TiNiGe in Pnma | DFT-PBEsol | bulk elastic modulus: 174 GPa
Al5Mo in Amm2, orthorhombic | DFT-PBEsol | bulk elastic modulus: 118 GPa
FeSr2O2Cl2 in I4/mmm, tetragonal | SevenNet-l3i5 (machine-learned potential) | bulk elastic modulus: 51 GPa
AuAgPt8 in P2/m, monoclinic | EAM (force field) | bulk elastic modulus: 224 GPa
TiTaHfAl5 in P4/mmm | DFT-PBEsol | bulk elastic modulus: 123 GPa
AgBaSi2P3 in P21/m, monoclinic | MACE-MPA-0 (machine-learned potential) | bulk elastic modulus: 35 GPa
Ca2Zn2SiAs in P-6m2 | DFT-r2SCAN | bulk elastic modulus: 57 GPa
Au3Sr2Si in R-3m, rhombohedral | DFT-PBEsol | bulk elastic modulus: 80 GPa
Sr3Li3P2Sb in P-62m, hexagonal | DFT-PBEsol | bulk elastic modulus: 43 GPa
FeScB2O6 in R-3, rhombohedral | DFT-PBEsol (remark: not the ground state) | bulk elastic modulus: 178 GPa
CuRuLaCa in Amm2, orthorhombic | DFT-HSE06 | bulk elastic modulus: 54 GPa
MgLuNO in P4/mmm, tetragonal | PET-OMat-S (machine-learned potential) | bulk elastic modulus: 159 GPa
Al2In4PAs5 in P3m1, trigonal | DFT-PBEsol | bulk elastic modulus: 62 GPa
Mo2NbW6Ta3 in Immm, orthorhombic | PET-OMat-S (machine-learned potential) | bulk elastic modulus: 251 GPa
ZnNiIrTa in I-4m2, tetragonal | DFT-PBEsol | bulk elastic modulus: 242 GPa
Ti4C2SiSn in P-6m2, hexagonal | PET-OMAD-S (machine-learned potential) | bulk elastic modulus: 148 GPa
Al5P2AsN2 in I-4m2, tetragonal | PET-MAD-S 1.6 (machine-learned potential) | bulk elastic modulus: 119 GPa
CSi7 in R3, rhombohedral | DFT-PBEsol (remark: doubtful: the cells may differ in a second way, such as a distortion that only some of them made, so their differences needn't come from the stated change) | bulk elastic modulus: 54 GPa
SnGaPd in F-43m, cubic | HSE03 | bulk elastic modulus: 90 GPa
YAl2S3 in P-3m1 | DFT-HSE06 | bulk elastic modulus: 86 GPa
PbBaTe2 in R-3m, rhombohedral | DFT-PBEsol | bulk elastic modulus: 38 GPa
Rb2ZnI3Cl in Immm | DFT-PBEsol | bulk elastic modulus: 16 GPa
AlPt6Sc in P4/mmm, tetragonal | PET-OMat-S (machine-learned potential) | bulk elastic modulus: 203 GPa
ε-FeSi-type nickel monosilicide | PET-OMAD-S (machine-learned potential) | bulk elastic modulus: 182 GPa; vs experiment: bulk modulus = 161 GPa (powder, diamond anvil cell XRD at room temperature)